Computed values

- CdHgZnSe₃ (space group #25): GGA-PBEsol E_form -0.47 eV atom⁻¹
- Sc2AsSe (space group P4/mmm): GGA-PBEsol E_form -1.59 eV atom⁻¹
- Al₂CO (space group #166), under 6 GPa pressure: r²SCAN volumetric strain -2.725 %
- rock salt SrO (space group #225), [001]–[110] shear strain: +2.4%: WC (remark: without LO-TO splitting) maximum zone-center phonon frequency (no LO-TO splitting) 222 cm-1 [measured: unstrained SrO (Fm-3m): highest zone-centre phonon 224.2 cm⁻¹ (TO mode)]
- GeSi7 (space group Cm), -1.6% biaxial strain in the (001) plane: evGW0@r2SCAN computed electronic band gap 0.98 eV
- Zn2SnSiSb2P2 (space group P1): MS-B86bl average volume per atom 24.9 Å³/atom
- fcc Pt, uniaxially strained by +1% along [001]: HSE average volume per atom 15.2 Å³/atom [measured: unstrained Pt (Fm-3m): volume 15.09 Å³/atom (diffraction)]
- ordered Ca₃Al₀.₅Ga₁.₅As₄ (space group #1): GGA-PBEsol computed electronic band gap 0.62 eV
- PdNiO₂ (space group #166), -0.5% biaxial strain parallel to (0001): r²SCAN (remark: without LO-TO splitting) maximum zone-center phonon frequency (no LO-TO splitting) 628 cm-1
- Cu₃In (space group #221): HSEsol average volume per atom 13.7 Å³/atom
- C49 TiSi₂, +1% biaxial strain parallel to (100): OFR2 DOS within ~0.2 eV of EF 0.261 states/eV per atom, strain-induced change in total energy 2.040 meV atom⁻¹, mean in-plane normal stress in the tension-positive convention 2.548 GPa
- Sc₃ZnC (space group #221): r²SCAN DOS within ~0.4 eV of EF 0.859 states/eV per atom, ω_max(Γ) of the simulation cell 525.5 cm-1
- WAu₅ (space group #65): GGA-PBEsol (remark: without LO-TO splitting) maximum zone-center phonon frequency (no LO-TO splitting) 153 cm-1
- ZrAgPdAu (space group Pmmm): MACE-MPA-0 (machine-learned potential) average volume per atom 18.4 Å³/atom
- Zr₄WCr (space group #123), lattice parameters set to Ta₄WCr values: BLYP computed electronic band gap 0.00 eV
- CaIrSn3 (space group I4mm): PET-OMat-S (machine-learned potential) E_form -0.40 eV atom⁻¹